{"compound": "Mn3Sn", "system": "(0001)-cut slab, approximately 8 Å thick, with Fe on the outermost Mn sites", "method": "r2SCAN", "magnetic moment per atom [Bohr magnetons per atom]": 1.99}
{"compound": "Zr2InC MAX phase", "space_group": "P63/mmc", "system": "neutral C interstitial, 32-atom cell", "method": "PBEsol", "maximum atomic displacement in the host lattice [Å]": 0.186}
{"compound": "GeO2", "space_group": "I41/amd", "system": "(001) surface, 9.1 Å film", "measured": "GeO2 (rutile, P42/mnm): work function = 5.5 eV", "method": "PBE+D3(BJ)", "WF [eV]": 6.61}
{"compound": "orthorhombic C", "space_group": "Fmmm", "system": "2D form, 5L", "measured": "C (graphene, P63/mmc): work function = 4.34 eV (monolayer, film)", "method": "r²SCAN+rVV10", "WF [eV]": 4.30}
{"compound": "rhombohedral Br2CsK(11-20)", "space_group": "R-3m", "system": "7.5 Å slab", "method": "PBE", "E_surf [J/m2]": 0.18}
{"compound": "rutile F2Mn", "space_group": "P42/mnm", "system": "iron-on-manganese substitution, substitution level 1/8", "method": "PBE", "ΔE_sub [eV]": 1.39}
{"compound": "monoclinic CuGaO8W2", "space_group": "P2", "system": "neutral oxygen vacancy (site 2 of 4), 24 atoms per supercell, pure elements as reference", "method": "PBEsol", "defect formation enthalpy ΔHf [eV]": 4.66}
{"compound": "trirutile Fe2O6Te", "measured": "volume = 10.71 Å³/atom (diffraction)", "method": "PBE", "remark": "not the ground state", "average volume per atom [Å3/atom]": 10.9}